First-principles data

With DFT (PBE), we obtain for rhombohedral barium vanadium sulfide (Ba3V2S8) (space group R-3m) a volume of 31 A^3/atom.
Calculations on monoclinic Hg3B2O6 (space group C2/m) with DFT (PBEsol) yield a volume of 14 A^3/atom. Experiment gives Hg3B2O6 (R-3c) a volume of 13.55 Å³/atom (293 K, diffraction).
With r2SCAN meta-GGA, we obtain for GdScF6 (space group Fm-3m) a volume of 19 A^3/atom.
With DFT (PBEsol), we obtain for MnTeO3 (space group Pnma) a volume of 12 A^3/atom.